Simulation summary

| compound | symmetry | system | functional | remark | average volume per atom [Å3/atom] | expt. |
|---|---|---|---|---|---|---|
| cubic Laves phase ZrV₂ | - | - | r²SCAN | - | 16 | volume 17.09 Å³/atom (diffraction) |
| Sr₂ZrSnO₆ | C2/m | - | rigid-ion Morse (force field) | - | 14 | - |
| molybdenum monoarsenide | I4₁md | - | CHGNet 0.3.0 (machine-learned potential) | - | 17 | - |
| SrPbAsI | Pmm2 | at 0.5 GPa | PET-OMAD-S (machine-learned potential) | - | 44 | - |
| WTiO₄ | Cmmm | at a pressure of 5 GPa | PET-OMAD-S (machine-learned potential) | - | 11 | - |
| zinc metasilicate | Imm2 | initial space group Cm | rigid-ion Morse (force field) | - | 9 | ZnSiO3 (C2/c): volume 11.05 Å³/atom (diffraction) |
| TaTiC₂ | P4/mmm | under uniaxial strain of +0.8% in the [100] direction | PET-OMat-S (machine-learned potential) | - | 11 | - |
| CuBiSCl₂ | Cmcm | under uniaxial strain of +2% in the [100] direction | PBE+D3(BJ) | - | 21 | unstrained CuBiSCl2 (Cmcm): volume 21.81 Å³/atom (diffraction) |
| Fe6PtNi | P4/mmm | - | PET-OMat-S (machine-learned potential) | doubtful: it relaxed to a cell whose proportions differ from the given one's by over 8% | 12 | - |
| indium | Im-3m | - | PBE | - | 28 | In (I4/mmm): volume 26.02 Å³/atom (diffraction) |
| Pb₃HfZrTiO₉ | P3m1 | biaxially strained by +2% in the (0001) plane | r²SCAN | - | 14 | - |
| Hg2STe | P3m1 | - | PET-OMat-S+D3(BJ) (machine-learned potential) | - | 31 | - |
| Cs₂MnSnTe₄ | Fddd | - | BLYP | - | 47 | volume 41.67 Å³/atom (diffraction) |
| Hf₆C₅ | C2/m | - | PBEsol | - | 13 | - |
| MgCdZn₂O₄ | P3m1 | biaxially strained by +1.5% in the (11-20) plane | SevenNet-l3i5 (machine-learned potential) | - | 14 | - |
| FeCu₂ | Fm-3m | - | r²SCAN | - | 14 | - |
| Ti₈CN₇ | Cmmm | biaxially strained by +1% in the (001) plane | GFN1-xTB (tight binding) | - | 9 | - |
| Si₇Ge₃Sn₄ | Imm2 | under uniaxial strain of +1.5% in the [010] direction | PBEsol | - | 24 | - |
| Sc₃SnB | Pm-3m | at a pressure of 6 GPa | LDA | - | 18 | Sc3SnB (Pm-3m) at ambient pressure: volume 19.10 Å³/atom (diffraction) |
| HfZr₂Se₆ | C2/m | - | SevenNet-l3i5+D3(BJ) (machine-learned potential) | - | 25 | - |
| Sn₂S₃Te | R-3m | under uniaxial strain of +1% in the [11-20] direction | PBEsol | - | 26 | - |
| Cd₂Mn₂SeTe₃ | P3m1 | - | PET-OMat-S (machine-learned potential) | - | 26 | - |
| Pb₂GeSiO₈ | P-4m2 | - | AM05 | - | 27 | - |
| Ga₃AlN₄ | Pm | biaxially strained by -1% in the (001) plane | PBE | - | 11 | - |